Within hybrid DFT (HSE06), monoclinic BaBiO<sub>3</sub> [C2/m] is found to have a V/N of 16.4 Å3/atom. Experimentally, it has a volume of 16.42 Å³/atom (diffraction).
Within hybrid DFT (HSE06), InSb [Pmna] (uniaxial [001] strain of -1.5%) is found to have a V/N of 27.9 Å3/atom. Experimentally, unstrained InSb (F-43m) has a volume of 33.98 Å³/atom (diffraction).